We ran r2SCAN meta-GGA on the (10-10) surface plane of trigonal Be6TeS5 [P3m1, trigonal] and found that its surface energy is 0.4 J/m².

We ran r2SCAN+rVV10 on rhombohedral Sb2TeSe2 [R-3m, rhombohedral] (elements: metals) and found that its energy of the cheapest swap of two unlike atoms is 1.26 eV.

When orthorhombic Pt3Ni2Ta4 [Imm2, orthorhombic] is calculated with r2SCAN meta-GGA, the volume is 15 Å³ per atom.

When Al2Se3 [Cc] is calculated with DD-RSH-CAM, the computed band gap by DD-RSH-CAM is 3.49 eV. As measured, Al2Se3 (Cc) has a band gap of 3.1 eV.

When the (100) surface plane of orthorhombic CdMg2Sb2 [Ibca, orthorhombic] is calculated with r2SCAN meta-GGA, the surface energy is 0.5 J/m².

We ran r2SCAN+rVV10 on Cd2Sn2TeI6 [P-3m1] and found that its formation energy is -0.6 eV per atom.

When the (10-13) surface of GeSiTe3 [P-31m] is calculated with r2SCAN+rVV10, the work function is 4.9 eV.

We ran r2SCAN meta-GGA on the (0001) surface plane of trigonal InCuIrCoHf3Sb2 [P3m1, trigonal] (spin-paired calculation) and found that its surface energy is 1.7 J/m².

We ran r2SCAN+rVV10 on monoclinic AlInLiSbN4 [Pc, monoclinic] and found that its magnetic moment is 0.0 μB per atom.

We ran PBE0 on tetragonal Ta2MgO6 [P42/mnm, tetragonal] and found that its computed band gap is 5.2 eV. In the lab, it shows an optical gap of 4.28 eV (at an unstated temperature, from the absorption edge in transmission, on a single crystal).

When cubic BeCuCoSi [F-43m, cubic] is calculated with r2SCAN meta-GGA, the largest atomic moment is 0.65 μB, the magnetisation is 0.00 T, the size of the spin polarisation at Fermi level is 0.00 % and the lead of parallel spins over the best other order is -18 meV per magnetic atom.

When tetragonal BeMoTi2 [P4/mmm, tetragonal] is calculated with r2SCAN meta-GGA, the volume is 14 Å³ per atom.